First-principles data

We ran SevenNet-l3i5 (machine-learned potential) on tetragonal RhNb (P4/mmm, No. 123) and found that its cell volume per atom is 16 A^3/atom. Experimentally, it has a volume of 15.38 Å³/atom (diffraction).

When D022 titanium trialuminide is calculated with HSE06, the cell volume per atom is 16 A^3/atom.